Simulation summary

tetragonal perovskite TiBaO3 was studied in PBE+SOC (remark: doubtful), where its harmonic mean of the directional hole effective masses equals 1.127 m_e. KYTi2O6 (potassium yttrium titanium oxide) in No. 123 (pressure: 1.5 GPa) was studied in AM05, where its harmonic mean of the directional hole effective masses equals 1.397 m_e. AgRbCsAsCl6 in No. 216 (with the lattice vectors of CsRbAgSbCl6) was studied in DFT (LDA), where its harmonic mean of the directional hole effective masses equals 0.458 m_e. wurtzite InP in No. 186 (biaxially strained by -2% in the (11-20) plane) was studied in PBE+D3, where its harmonic mean of the directional hole effective masses equals 0.173 m_e. In the lab, InP (P63mc) shows a hole mass of 0.81 m_e (nanostructure, along c, magneto-photoluminescence up to 29 T). In5GaP6 in P3m1 (+0.75% uniaxial strain along [0001]) was studied in DFT (PBEsol), where its harmonic mean of the directional hole effective masses equals 0.122 m_e, its elastic strain energy equals 0.480 meV atom⁻¹ and its uniaxial stress (tension positive) equals 0.855 GPa. Within DFT (PBE), Zn2SnHfO6 (zinc tin hafnium oxide) in No. 146 (remark: doubtful) is found to have a harmonic mean of the directional hole effective masses of 4.828 m_e. HfO2 (hafnium oxide) in No. 14 (with the lattice vectors of TiO2) was studied in DFT (PBEsol) (remark: doubtful), where its harmonic mean of the directional hole effective masses equals 0.869 m_e. Within DFT (PBEsol), Pb2HfTiO6 in R3m is found to have a harmonic mean of the directional hole effective masses of 0.612 m_e and a relative energy vs. the P4/mmm polymorph of -30.44 meV atom⁻¹.